Crystal, Space group, Case, Method, Remark, Result, experiment
WC-type NbN, "P-6m2, No. 187", under biaxial strain of -0.5% in the (0001) plane, PET-MAD-S 1.6 (machine-learned potential), -, atomic volume 10.9 Å^3/atom, unstrained NbN (P-6m2): volume 10.44 Å³/atom (diffraction)
Fe₃NiB₄, "Pmn2₁, No. 31", under biaxial strain of +2.25% in the (100) plane, SevenNet-0 (machine-learned potential), -, energy difference ΔE with respect to the unstrained lattice 4.997 meV atom⁻¹; half-trace of the in-plane stress tensor (compression negative) 4.332 GPa, -
Zr2Ni, I4/mcm, at 4.5 GPa, EAM (force field), -, atomic volume 17.2 Å^3/atom, Zr2Ni (I4/mcm) at ambient pressure: volume 18.47 Å³/atom (diffraction)
CoTi₂Al, "R3m, No. 160", same cell size and shape as CoCu₂Al, DFT-PBE, -, average nearest-neighbor distance 2.462 Å; Ti-site bond length averaged over the 12 nearest neighbours 2.635 Å, -
Heusler NbRu₂Al, -, -, DFT-r2SCAN, without LO-TO splitting, ω_max(Γ) 308 cm⁻¹, -
B27 FeB, -, "AFM, alternating (010) planes", AM05, -, calculated band-gap energy 0.00 eV, "FeB (Pnma): band gap 0 eV (a metal, no gap)"
Ca₄LaCo₅, "P2₁/m, No. 11", -, DFT-PBE, -, "calculated E_g sampled on the k-grid (possibly larger than the full-zone gap, set to 0 when less than 0.1 eV) 0.00 eV", -
In₃P₂As, "P3m1, No. 156", -, DFT-r2SCAN, -, stiffness matrix element C33 122.8 GPa; stiffness matrix element C44 28.34 GPa; Voigt-Reuss-Hill Poisson ratio ν_VRH 0.285; Vickers hardness (empirical model) 4.893 GPa; longitudinal sound velocity v_l (polycrystalline) 4.643 km/s; shear sound speed (polycrystalline) 2.546 km/s, -